Calculated properties

Compound & Symmetry & Case & Functional & Remark & Result & experimental value \\
\hline
trigonal Ge$_{2}$Sn & No. 164 & - & LDA & - & volume 26.4 Å³ per atom & - \\
cubic AgCuPdIn & No. 216 & - & PBEsol & - & volume 15.7 Å³ per atom & - \\
rhombohedral TiMoCN & No. 160 & - & PBEsol & - & density of states within about 0.2 eV of the Fermi energy 0.393 states/eV per atom; average electron speed at the Fermi level 5.248 10⁵ m/s & - \\
2H-aluminium nitride & - & under an applied pressure of 2.5 GPa & MEAM (force field) & - & volume 10.3 Å³ per atom & AlN (P63mc) at ambient pressure: volume 10.43 Å³/atom (diffraction) \\
Y2InGaN4 & R3m & - & PBEsol & - & wavenumber of the lowest-lying optical phonon at the Brillouin zone centre (negative if imaginary) 21.24 cm-1 & - \\
tetragonal LiCr$_{2}$InF$_{8}$ & No. 97 & collinear AFM, moments changing sign from one (101) plane to the next & revPBE & doubtful: it includes the strain energy of another functional's geometry & energy relative to the FM-initialized state 0.62 meV per Cr atom & - \\
R8 elemental silicon & No. 148 & - & Tersoff (force field) & - & volume 18.2 Å³ per atom & Si (Fd-3m): volume 20.02 Å³/atom (diffraction) \\
rhombohedral SbNi$_{2}$AlO$_{6}$ & No. 146 & - & PET-OMat-S (machine-learned potential) & - & wavenumber of the lowest-lying optical phonon at the Brillouin zone centre (negative if imaginary) 181.8 cm-1 & - \\
α-elemental iron & - & - & MS2 & - & density of states within about 0.2 eV of the Fermi energy 0.806 states/eV per atom; average electron speed at the Fermi level 4.830 10⁵ m/s; spin polarization around the Fermi energy 43.83 %; largest atomic spin magnetic moment 2.099 μB & ordered moment 2.22 μB (bcc, for Fe, polarised neutron diffraction) \\
orthorhombic GdFeB$_{4}$ & No. 55 & - & PBE+U & - & net magnetization 1.15 μB/atom & - \\
triclinic ordered Sn$_{0.25}$Ge$_{0.5}$Si$_{0.25}$O$_{2}$ & No. 2 & +1% (001) biaxial strain & r2SCAN+rVV10 & - & computed smallest direct gap 2.414 eV & - \\
Sn3S4Se2 & P-3m1 & P-3m1 order with 17% unlike pairs & LDA & - & computed smallest direct gap 0.856 eV & - \\
monoclinic TaVO$_{5}$ & No. 11 & [100], [010] shear strain component = +4.5% & AM05 & doubtful & CBM effective mass 3.64 mₑ & - \\
scheelite-type potassium tetraoxotechnetate(VII) & - & under an applied pressure of 6 GPa & r2SCAN & - & volume 14.5 Å³ per atom & KTcO4 (I41/a) at ambient pressure: volume 16.99 Å³/atom (diffraction) \\
hexagonal tripotassium phosphide (K$_{3}$P) & No. 194 & - & PBE & - & computed E$_{gap}$ 0.21 eV & - \\
bismuth thiobromide (BiSBr) & - & freestanding sheet, isotropic in-plane strain of +1.5% & PBEsol & - & CBM effective mass 0.13 mₑ & - \\